Computed values

cotunnite (lead(II) chloride) in Pnma, No. 62, geometry optimized at the r²SCAN+rVV10 level
functional: r2SCAN+rVV10 with independent particles and HSE06's gap, where absorption reaches 1 per μm
remark: by direct transitions alone, 0.16 eV above the indirect gap
calculated optical gap: 4.97 eV
lab value: band gap 4.88 eV (orthorhombic, 298 K)

Ruddlesden-Popper strontium orthotitanate in I4/mmm, No. 139
functional: PBE0
remark: the highest of several in any direction
LO phonon at Γ: 730 cm⁻¹

C15 LuFe2 in Fd-3m, No. 227
functional: PBE0
lattice constant a: 7.448 Å
lab value: a = 7.217 Å (MgCu2 type)

cotunnite-type stannous chloride in Pnma, No. 62
functional: r2SCAN+D4
volume: 26.9 Å³/atom
lab value: volume 26.49 Å³/atom (diffraction)

CuAl2-type Zr2Ni
functional: r2SCAN-L
lattice constant a: 6.491 Å
lattice constant c: 5.262 Å
lab value: a = 6.483, c = 5.267 Å (CuAl2 (C16) type, 298 K)

cadmium silicon phosphide chalcopyrite
functional: revPBE
remark: the highest polar mode's
TO phonon at Γ: 451 cm⁻¹

cubic YB6 (yttrium hexaboride) in Pm-3m, No. 221
functional: r2SCAN meta-GGA
cohesive energy: 6.36 eV per atom

chalcopyrite magnesium silicon phosphide
functional: HSE06 hybrid DFT
calculated band gap: 1.99 eV
lab value: band gap 2.34 eV (chalcopyrite, UV-vis-NIR transmittance)

monoclinic arsenic tritelluride
functional: DFT-LDA
elastic constant C33: 58.8 GPa
elastic constant C44: 51.4 GPa
elastic constant C66: 20.8 GPa

spinel CdIn2O4 in Fd-3m
functional: vdW-DF3-opt2
formation energy: -1.60 eV/atom

CdSb-type zinc monoantimonide, at the r2SCAN geometry
functional: QSGW
calculated least direct gap: 1.00 eV

gadolinium aluminate perovskite in Pnma, No. 62
functional: revPBE
elastic constant C33: 338 GPa
elastic constant C44: 124 GPa
elastic constant C66: 140 GPa

hexagonal close-packed osmium
functional: optB86b-vdW
isotropic shear modulus: 269 GPa
isotropic Young's modulus: 664 GPa
isotropic Poisson's ratio: 0.234
elastic constant C11: 758 GPa
elastic constant C12: 232 GPa
elastic constant C13: 228 GPa
lab value: shear modulus 275.2 GPa (single crystal, Hill average of measured single-crystal constants), Young's modulus 620 GPa (hexagonal, 298 K), Poisson's ratio 0.25 (hcp), C11 749.5 GPa (single crystal, 300 K), C12 229.9 GPa (single crystal, 300 K), C13 217.8 GPa (single crystal, 300 K)

rutile germania in P4_2/mnm, No. 136
functional: PBE+D3
elastic constant C33: 514 GPa
elastic constant C44: 137 GPa
elastic constant C66: 238 GPa
lab value: C33 599.4 GPa (rutile structure, 298 K), C44 161.5 GPa (single crystal, ultrasonics), C66 258.4 GPa (rutile structure, 298 K)

hexagonal Lu5Si3 in P6_3/mcm, No. 193
functional: DFT (PBEsol)
lattice constant a: 8.124 Å
lattice constant c: 6.048 Å
lab value: a = 8.2, c = 6.142 Å (diffraction)

tetragonal palladium sulfide
functional: HSE06+D3
calculated band gap: 0.90 eV
lab value: optical gap 1.6 eV (at an unstated temperature)

wurtzite MgTe in P63mc
functional: MACE-MPA-0 (a learned potential that was trained on PBE), at its own relaxed structure and not DFT's
volume: 34.5 Å³/atom
lab value: volume 32.42 Å³/atom (diffraction)

α-sodium molybdate
functional: HSEsol
volume: 13.1 Å³/atom
lab value: volume 13.50 Å³/atom (298 K, diffraction)

galena (PbS) in Fm-3m
functional: HSE06+D3
Debye temperature: 241 K
lab value: Debye temperature 227 K (cubic, single crystal)

zircon-type dysprosium vanadate
functional: vdW-DF2
bulk modulus: 126 GPa
lab value: bulk modulus 118 GPa (powder, high-pressure X-ray diffraction in boron nitride)

monoclinic ZrSe3 (zirconium triselenide) in P2_1/m, No. 11, geometry optimized at the r²SCAN+rVV10 level
functional: DFT (PBEsol)
remark: on the structure from r²SCAN+rVV10
electronic permittivity: 11.2

hexagonal Be (beryllium) in P6_3/mmc, No. 194
functional: r2SCAN+D3
remark: the same as without the splitting, since it has no polar mode
highest phonon at Γ with LO-TO splitting: 736 cm⁻¹

stannite copper zinc germanium selenide
functional: r2SCAN meta-GGA
formation energy: -0.44 eV/atom

rock-salt dysprosium arsenide
functional: r2SCAN+D3
lattice constant a: 5.770 Å
lab value: a = 5.794 Å (NaCl type)